formula; symmetry; system; expt.; theory; remark; result
AlInSbBi; Pmm2; -; -; PBEsol; -; V/N 33.2 Å3/atom
CrSi2; Fddd; ε_biax = +3% in the (001) plane, all other strains zero; -; rev-vdW-DF2; -; lowest ω_opt(Γ) (< 0 if imaginary) 159.8 cm-1
HgCs2Te; Fm-3m; -; -; PBEsol; -; lowest ω_opt(Γ) (< 0 if imaginary) 29.84 cm-1
Mn3CrMo2; R-3m; ε_biax = +1% in the (0001) plane, all other strains zero; -; HSE06; -; lowest ω_opt(Γ) (< 0 if imaginary) 131.8 cm-1
alpha-PbO2-type TiO2; -; -1.5% biaxial strain parallel to (001); -; Buckingham (force field); -; "energy difference ΔE with respect to the unstrained lattice 5.882 meV per atom; mean biaxial stress (tension positive) -6.459 GPa"
V4NbTa; F-43m; -; -; HSE06; -; calculated E_gap 0.00 eV
K2H2S; C2/c; -; -; r2SCAN+D3(BJ); -; "average high-frequency dielectric constant 3.042; polarization-averaged long-wavelength refractive index 1.744"
MoWTaN3; R3; -; -; LAK; -; V/N 10.6 Å3/atom
Cu2NiBa; R-3m; -; -; r2SCAN; -; V/N 20.6 Å3/atom
LaHF2; R3m; -; -; PET-MAD-S 1.6+D3(BJ) (machine-learned potential); doubtful: it relaxed to a cell whose proportions differ from the given one's by over 8%; formation enthalpy -3.15 eV/atom
GaNi2Pd; P4/mmm; -; -; HSE06; doubtful: it relaxed to a cell whose proportions differ from the given one's by over 8%; lowest ω_opt(Γ) (< 0 if imaginary) 110.1 cm-1
Cu2CdSiSe4; I-42m; -; -; LDA; -; formation enthalpy -0.36 eV/atom
Ga5InP3Sb3; P3m1; -2% biaxial strain parallel to (11-20); -; PET-MAD-S 1.6 (machine-learned potential); -; lowest ω_opt(Γ) (< 0 if imaginary) 26.14 cm-1
HfNbN2; P63/mmc; -; -; PBEsol; doubtful; electronic density of states near the Fermi level (within about 0.2 eV) 0.483 states/eV per atom
PtNa2O2; P-3m1; using the Na2NiO2 cell parameters; -; PBEsol; without LO-TO splitting; highest-frequency Γ mode without LO–TO splitting 461 cm-1
PdV2SrO8; P-3; -; -; PBEsol; -; formation enthalpy -2.08 eV/atom
SnNi; P63/mmc; -; volume = 18.18 Å³/atom (diffraction); HSEsol; -; V/N 16.4 Å3/atom
Ni2Ag2AsP; P4mm; using the Rh2Ni2AsP cell parameters; -; r2SCAN; -; bulk resistivity × MFP, c direction 9.531 10⁻¹⁶ Ω m²
AuInI2; C2/m; under uniaxial strain of +1% in the [100] direction; -; LMBJ; -; calculated E_gap 0.81 eV
InNaS2; P3m1; -; InNaS2 (R-3m): band gap = 2.3 eV; rSCAN; -; calculated E_gap 2.33 eV
Au6Mg3CaLi2; Cmmm; -; -; HSE03; -; "electronic density of states near the Fermi level (within about 0.4 eV) 0.294 states/eV per atom; ΔE_mix vs. P4/mmm CaMgAu2 and P4/mmm LiMgAu2 36.77 meV per atom"
YAg2Zn2; I4/mmm; -; -; SG4; -; V/N 18.7 Å3/atom
Al2In2ScZr3; I4mm; -; -; PET-MAD-S 1.6 (machine-learned potential); -; "transverse sound velocity vt of the polycrystalline aggregate 2.867 km s⁻¹; ΘD (elastic) 346.3 K"
CrAl; Pm-3m; -; -; HSEsol; "not the ground state; without LO-TO splitting"; highest-frequency Γ mode without LO–TO splitting 330 cm-1
Fr2K6Te3Se; Fmm2; on the lattice of Fr2Rb6Te3Se; -; PBEsol; -; "lowest ω_opt(Γ) (< 0 if imaginary) 12.55 cm-1; average high-frequency dielectric constant 3.633; polarization-averaged long-wavelength refractive index 1.906"
IrRh; P-3m1; -; -; HSE06; -; calculated E_gap 0.00 eV
2H-WTe2; -; +2.4% biaxial strain parallel to (0001); -; r2SCAN+rVV10; without LO-TO splitting; highest-frequency Γ mode without LO–TO splitting 242 cm-1
Rb2SeI4; I4/mmm; -; -; PBEsol; -; calculated E_gap 1.44 eV
Ag2Sc3; P-3m1; -; -; HSE06; doubtful: it includes the strain energy of another functional's geometry; formation enthalpy -0.06 eV/atom
CuZnHgBSe4; I-4; on the lattice of CuZnHgBS4; -; r2SCAN; without LO-TO splitting; highest-frequency Γ mode without LO–TO splitting 702 cm-1
BaSiN2; I-42d; +1.6% biaxial strain parallel to (110); unstrained BaSiN2 (Cmce): band gap = 4.1 eV (powder, diffuse reflectance); HSE06; -; "calculated smallest valence-to-conduction band gap at the same k-point 3.701 eV; energy difference ΔE with respect to the unstrained lattice 3.495 meV per atom; mean biaxial stress (tension positive) 2.409 GPa"
RhTiZr; P4/nmm; -; -; r2SCAN; -; calculated E_gap 0.00 eV